alpha-VIr (Cmmm, orthorhombic) / r2SCAN-L / a 5.791 Å / cell parameter along the b axis 6.754 Å / unit-cell edge length c 2.817 Å; vs lab value: a = 5.791, b = 6.756, c = 2.796 Å (diffraction, on the paper's own axes)
mullite-type Bi2Fe4O9 / PBEsol / calculated band gap Eg 0.5 eV; vs lab value: band gap = 2.1 eV (approximate value)
YbCd6 (I23, cubic) / PBE0 / ΔEf -0.2 eV/atom
monoclinic CDP (P21/m, monoclinic) / r2SCAN+D4 / atomic volume 14 Å³/atom; vs lab value: volume = 14.67 Å³/atom (diffraction)
cubic perovskite rubidium cobalt fluoride / PBE / m_spin(Co) 2.51 μ_B; vs lab value: RbCoF3 (phase not stated): ordered moment = 3 μB (for Co, 4.2 K)
spinel Sn3N4 (Fd-3m) / r2SCAN+rVV10 / compression modulus 192 GPa; vs lab value: bulk modulus = 149 GPa (γ, spinel, equation of state)
inverse spinel cobalt ferrite (Imma, orthorhombic) / HSEsol / ΔEf -1.7 eV/atom; vs lab value: CoFe2O4 (Fd-3m): formation enthalpy = -1087.8 kJ/mol, or -1.6106 eV/atom
filled skutterudite CeFe4P12 / PBE+U / a 7.793 Å; vs lab value: a = 7.792 Å (filled skutterudite, X-ray diffraction)
KCu4AsS4 (P21) / r2SCAN / ΔEf -0.5 eV/atom
Heusler Pd2TiIn / r2SCAN / atomic volume 16 Å³/atom
ICl (P21/c) / MS2 (remark: it relaxed far from the starting structure) / calculated minimum direct energy gap 2.39 eV
spinel iron(II) chromite / optB88-vdW / ΔEf -1.9 eV/atom; vs lab value: formation enthalpy = -1444.7 kJ/mol (chromite, 298 K)